{"compound": "BiPS4", "space_group": "Ibca, No. 73", "method": "DFT-HSE06", "lattice parameter a [angstrom]": 11.237, "unit-cell parameter b [angstrom]": 10.715, "c lattice constant [angstrom]": 20.052, "expt.": "a = 10.601, b = 11.112, c = 19.661 Å (diffraction, on the paper's own axes)"}
{"compound": "bismuthinite (Bi2S3)", "space_group": "Pnma", "method": "DFT-r2SCAN", "electronic dielectric constant": 10.9, "expt.": "electronic permittivity = 10.9 (orthorhombic)"}
{"compound": "pyrite-type OsS2", "space_group": "Pa-3", "method": "HSEsol", "calculated direct band gap [eV]": 1.43}
{"compound": "Ru3Sn7", "space_group": "Im-3m, No. 229", "method": "revPBE", "heat of formation [eV atom⁻¹]": -0.16}
{"compound": "L10 FePt", "space_group": "P4/mmm", "method": "BEEF-vdW", "heat of formation [eV atom⁻¹]": -0.24, "expt.": "formation enthalpy = -45.9 kJ/mol (give or take 0.02)"}
{"compound": "CeOs4P12", "space_group": "Im-3", "method": "revPBE", "bulk modulus [GPa]": 170, "expt.": "bulk modulus = 150 GPa (filled skutterudite, LaFe4P12 type, x-ray diffraction)"}
{"compound": "CaTaO2N", "space_group": "Pmc21, No. 26", "system": "with r2SCAN cell and atomic positions", "method": "DD-r2SCANH with spin-orbit coupling", "calculated direct band gap [eV]": 3.06, "expt.": "CaTaO2N (perovskite, Pnma): optical gap = 2.4 eV (powder, 298 K, diffuse reflectance onset)"}
{"compound": "RbSc(SeO3)2", "space_group": "P63mc", "method": "PBE0", "calculated bandgap energy [eV]": 6.78, "expt.": "optical gap = 4.9 eV (298 K, UV-vis diffuse reflectance)"}
{"compound": "rock-salt SnTe", "space_group": "Fm-3m, No. 225", "method": "AM05", "lattice parameter a [angstrom]": 6.298, "expt.": "a = 6.313 Å (300 K)"}
{"compound": "Os2Si3", "space_group": "Pbcn, No. 60", "method": "r2SCANh", "lattice parameter a [angstrom]": 11.153, "unit-cell parameter b [angstrom]": 8.935, "c lattice constant [angstrom]": 5.575, "expt.": "a = 11.094, b = 8.927, c = 5.551 Å (diffraction, on the paper's own axes)"}
{"compound": "scheelite-type PbMoO4", "method": "PBE0", "static ε_r": 40.1, "expt.": "static permittivity = 40.6 (tetragonal, along c)"}
{"compound": "Ba3GeS5", "space_group": "Pnma, No. 62", "method": "DFT-HSE06", "heat of formation [eV atom⁻¹]": -1.78}